Q: What does SevenNet-l3i5 (machine-learned potential) give for CrPt6Tl (P4/mmm)?
A: The formation energy is -0.19 eV per atom.

Q: What does rVV10 give for In3Se4 (R-3m) (-2.4% uniaxial strain along [1-100])?
A: The average volume per atom is 26.2 Å³/atom.

Task: estimate the hybrid DFT (HSE06) result for KBaAgHfS4 (P-42c).
Answer: average volume per atom 28.0 Å³/atom

Task: estimate the DFT (r2SCAN) result for Ti2NbWCo4Al4 (Cm).
Answer: DOS within ~0.4 eV of EF 0.628 states/eV per atom

Q: What does DFT-PBEsol give for CuCa2GaTe4 (I-42m)?
A: The formation energy is -0.69 eV per atom.

Q: What does r²SCAN+rVV10 give for GeSiC (P-3m1) (-1.2% biaxial strain in the (0001) plane)?
A: The εzz (z normal to the (0001) plane) is 0.147 %.

Task: estimate the DFT-PBEsol result for LaAuGa6 (P4/mmm) (-1.5% biaxial strain in the (001) plane).
Answer: DOS within ~0.2 eV of EF 0.278 states/eV per atom, ΔE vs. the undeformed cell 3.586 meV per atom and average in-plane normal stress (+ tensile, − compressive) -1.873 GPa

Q: What does HSE06+D3 give for C6H7IO3 (P1) (remark: doubtful: two programs disagree under rVV10)?
A: The b-axis length is 5.897 angstrom.

Q: What does MACE-MPA-0 (machine-learned potential) give for CaCo2AsP (I4mm) (remark: doubtful: it relaxed to a cell whose proportions differ from the given one's by over 8%)?
A: The Hill shear modulus is 27.86 GPa, the isotropic Young's modulus in the Voigt–Reuss–Hill (VRH) scheme is 72.40 GPa, the elastic tensor component C11 is 167.6 GPa, the elastic tensor component C12 is 66.41 GPa, the elastic tensor component C13 is 57.22 GPa and the elastic tensor component C33 is 42.64 GPa.

Task: estimate the hybrid DFT (HSE06) result for Ga2SnTe (I-42d) (+1.5% uniaxial strain along [100]).
Answer: calculated Eg 0.54 eV

Task: estimate the DFT-PBEsol result for Nb6C5N (P-31m).
Answer: average volume per atom 10.8 Å³/atom

Task: estimate the SevenNet-0 (machine-learned potential) result for ScCr4C4 (I4/m) (remark: without LO-TO splitting).
Answer: top zone-centre optical mode 682 cm^-1

Task: estimate the DFT-PBEsol result for CrSn (P213) (remark: not the ground state).
Answer: crystal density 8.455 g/cm³, ⟨dNN⟩ 2.642 angstrom, lattice parameter a 5.119 angstrom and avg. NN distance at the Sn site (13 neighbors) 2.941 angstrom

Q: What does DFT-PBEsol give for CrMoB2 (Amm2)?
A: The DOS within ~0.2 eV of EF is 0.583 states/eV per atom and the mean Fermi velocity ⟨vF⟩ is 4.112 10⁵ m/s.

Q: What does rev-vdW-DF2 give for CTl4Cl6O (R3m) (remark: doubtful)?
A: The electron band mass is 0.94 m_e.

Q: What does DFT-PBEsol give for PtO2 (Pa-3) (-1.2% biaxial strain in the (111) plane)?
A: The average volume per atom is 9.7 Å³/atom.

Task: estimate the DFT (r2SCAN) result for NbMoCo6 (P4/mmm).
Answer: crystal density 9.524 g/cm³, ⟨dNN⟩ 2.525 angstrom, lattice parameter a 3.636 angstrom, lattice parameter c 7.153 angstrom and avg. NN distance at the Co site (12 neighbors) 2.557 angstrom

Q: What does hybrid DFT (HSE06) give for Ruddlesden–Popper Sr3Ti2O7 (I4/mmm) (-4.5% biaxial strain in the (110) plane, other dimensions held)?
A: The calculated Eg is 3.49 eV.
When unstrained Sr3Ti2O7 (layered perovskite, I4/mmm) is measured, the band gap is 3.2 eV.

Task: estimate the r²SCAN+rVV10 result for CSe2 (P63/mmc).
Answer: crystal density 5.694 g/cm³, ⟨dNN⟩ 2.302 angstrom, lattice parameter a 3.008 angstrom, lattice parameter c 12.65 angstrom and minimum pair distance r_min around C sites 2.302 angstrom

Q: What does MS-B86bl give for Ba4Ga3Si (Pmm2)?
A: The DOS within ~0.2 eV of EF is 0.988 states/eV per atom.

Task: estimate the SevenNet-0 (machine-learned potential) result for PbCoF4 (C2/m).
Answer: lowest zone-center optical phonon frequency (negative if imaginary) 40.25 cm^-1

Q: What does HISS give for TiIrCu4 (F-43m) (+2.4% biaxial strain in the (001) plane)?
A: The calculated Eg is 0.00 eV.

Task: estimate the MGGAC result for C5FeO5 (C2/c).
Answer: calculated Eg (direct) 3.860 eV

Task: estimate the r²SCAN+rVV10+SOC result for C4H8N2S2 (C2/c).
Answer: average volume per atom 9.2 Å³/atom
Measurements on C4H8N2S2 (C2/c) find a volume of 9.57 Å³/atom (273 K, diffraction).

Task: estimate the DFT (r2SCAN) result for ordered Sr0.75Ca0.25O (Pm-3m).
Answer: isotropic Poisson ratio (VRH) 0.232, longitudinal sound speed in the polycrystalline material 6.313 km s⁻¹, transverse wave speed cT in a polycrystalline solid 3.729 km s⁻¹ and Debye characteristic temperature from elastic data 483.2 K

Task: estimate the DFT (r2SCAN) result for tetragonal CaTiO3 perovskite.
Answer: average volume per atom 11.2 Å³/atom
As measured, it has a volume of 11.76 Å³/atom (298 K, diffraction).

Q: What does DFT (LDA) give for Ni3CuAl2 (P3m1) (+2.4% biaxial strain in the (11-20) plane)?
A: The DOS within ~0.2 eV of EF is 0.713 states/eV per atom, the ΔE vs. the undeformed cell is 12.74 meV per atom and the average in-plane normal stress (+ tensile, − compressive) is 7.245 GPa.

Q: What does hybrid DFT (HSE06) give for Ti4C2PSe (P-6m2)?
A: The average volume per atom is 12.7 Å³/atom.

Q: What does DFT (r2SCAN) give for D019 Ti3Sn (P63/mmc) (+2% biaxial strain in the (0001) plane) (remark: doubtful: the average over energy may be far from the value at the Fermi level itself, and can even change the other way)?
A: The DOS within ~0.2 eV of EF is 1.063 states/eV per atom.

Task: estimate the hybrid DFT (HSE06) result for CdHg3Zn3S7 (R3m).
Answer: calculated Eg 1.28 eV

Task: estimate the SevenNet-l3i5 (machine-learned potential) result for Sr2LiO2I (R-3m).
Answer: compression modulus 43 GPa

Task: estimate the LAK result for Ca3TeO6 (R-3).
Answer: electron band mass 0.49 m_e